At the r2SCAN meta-GGA level, MgO2Zn [P-3m1] (at 5 GPa) shows an average lattice thermal conductivity at 300 K of 9.462 W/m·K, a phonon thermal conductivity perpendicular to the c-axis at 300 K of 11.31 W/m·K, a κ_L along the c axis at 300 K of 5.768 W/m·K and a directionally averaged lattice thermal conductivity at 300 K without isotope scattering of 9.728 W/m·K.

According to DFT (PBEsol), Mg2AuN [R3m] has an average volume per atom of 14.2 Å3/atom.

At the vdW-DF3-opt1 level, BaBiCuSe3 [P21/m] shows a calculated smallest direct gap of 0.659 eV.

According to r2SCAN meta-GGA, CoPS (cobalt phosphosulfide) [Pmn21] (-1% uniaxial strain along [100]) has an E_strained − E_unstrained of 1.061 meV/atom and a uniaxial normal stress (compression negative) of -2.530 GPa.

At the DFT (PBEsol) level, PbMg4Te2Se3 [Cm] shows a mean bond length between the Mg site and its 4 nearest neighbours of 2.674 Å.

According to DFT (PBEsol), Cs2Ga2Br5Cl [P1] has a Debye temperature from elastic constants of 83.84 K.

At the HSE06 hybrid DFT level, cubic CaF6Hf (remark: doubtful: two programs disagree under PBEsol) shows an E_f of -4.09 eV/atom.

At the DFT (PBEsol) level, AuCu4Li5 [Cmmm] (remark: without LO-TO splitting) shows an ω_max(Γ) of 455 cm^-1.

According to PET-OMat-S (machine-learned potential), NiPt4 [C2/m] has a highest Γ-point phonon frequency of the simulation cell of 246.8 cm^-1.

According to DFT-LDA, Al3InNPAs2 [Amm2] (remark: doubtful: it includes the strain energy of another functional's geometry) has a mixing enthalpy with respect to Amm2 Al4NPAs2 and Amm2 In4NPAs2 of 48.19 meV/atom.

According to DFT (PBEsol), As4BeSi2Zn [I-42m] has an E_f of -0.17 eV/atom.

According to DD-RSH-CAM, BaBr6LaNa [P3] has a calculated smallest direct gap of 6.471 eV.

At the SevenNet-l3i5 (machine-learned potential) level, BMgPtRh2 [P4/mmm] shows a lowest optical phonon frequency at Γ (imaginary shown as negative) of 42.12 cm^-1.

At the r2SCAN meta-GGA level, BCu2GaO4 [I-4] shows a DOS within ~0.4 eV of E_F of 0.625 states/eV per atom and a highest Γ-point phonon frequency of the simulation cell of 863.0 cm^-1.

At the r2SCAN meta-GGA level, Hg3ZnSe2Te2 [R3m] shows an average volume per atom of 30.7 Å3/atom.

According to r2SCAN0, silicon-III (at 6 GPa) has an average volume per atom of 17.1 Å3/atom. As measured, Si (Ia-3) at ambient pressure has a volume of 18.26 Å³/atom (diffraction).